Simulation summary

crystal; space group; system; theory; result; experimental value
rhombohedral ordered Ba0.5Ca0.5FCl; R-3m, rhombohedral; -; PET-OMAD-S (machine-learned potential); volume 23.2 Å3/atom; -
orthorhombic W2MoS9; Cmmm, orthorhombic; at 0.5 GPa; PET-OMAD-S (machine-learned potential); volume 26.8 Å3/atom; -
tetragonal Rh2CoNiAl4; P4/mmm, tetragonal; -; GGA-PBE; magnetic moment 0.04 μB per atom; -
moschelite (HgI); I4/mmm, tetragonal; -; rev-vdW-DF2; volume 36.0 Å3/atom; volume 35.39 Å³/atom (diffraction)